Pd3Ni2O8 [R-3m]
functional: r²SCAN+U
calculated direct band gap: 1.97 eV

bismuth metasilicate (Bi2SiO5) [Cmc21]
functional: hybrid DFT (HSE06)
calculated direct band gap: 4.02 eV

SnGa2Te4 [I4]
functional: r²SCAN+rVV10
calculated direct band gap: 1.16 eV

Al3SiS6 [P-6]
functional: hybrid DFT (HSE06)
calculated direct band gap: 2.94 eV

aluminium antimonate (AlSbO4) [P2/c]
functional: hybrid DFT (HSE06)
calculated direct band gap: 4.18 eV

GdScS3 [Pnma]
functional: hybrid DFT (HSE06)
calculated direct band gap: 2.90 eV
expt.: band gap = 2.1 eV (optical band gap)

Cd2SeS [I-42d]
functional: hybrid DFT (HSE06)
calculated direct band gap: 1.75 eV
calculated E_g (with SOC): 1.68 eV

Zn4H2SCl4 [I41/amd]
functional: hybrid DFT (HSE06)
calculated direct band gap: 4.83 eV
crystal density: 2.79 g cm⁻³
formation energy with respect to competing phases: 45 meV/atom

HgSi18C18 [P3m1]
functional: hybrid DFT (HSE06)
calculated direct band gap: 1.09 eV

Ga3Mg3N5 [P2/m]
functional: hybrid DFT (HSE06)
calculated direct band gap: 2.37 eV
calculated E_g (with SOC): 2.37 eV
crystal density: 4.51 g cm⁻³
formation energy with respect to competing phases: 38 meV/atom

CaGeN2 [I-42d]
functional: r²SCANh
calculated direct band gap: 4.09 eV
calculated E_g (with SOC): 4.09 eV
crystal density: 4.47 g cm⁻³
formation energy with respect to competing phases: 9 meV/atom

Li2GaGeO3N [P21]
functional: hybrid DFT (HSE06)
calculated direct band gap: 4.70 eV
crystal density: 4.17 g cm⁻³
formation energy with respect to competing phases: 8 meV/atom

Pb3Bi2Te6 [C2/m]
functional: hybrid DFT (HSE06)
calculated direct band gap: 0.91 eV

BeCN2 [Cmc21]
functional: hybrid DFT (HSE06)
calculated direct band gap: 3.51 eV
crystal density: 2.71 g cm⁻³
formation energy with respect to competing phases: -53 meV/atom

KPbTiTaO6 [R3m]
functional: hybrid DFT (HSE06)
calculated direct band gap: 3.96 eV

V4BaO9 [P4/n]
functional: r²SCAN+U
calculated direct band gap: 2.38 eV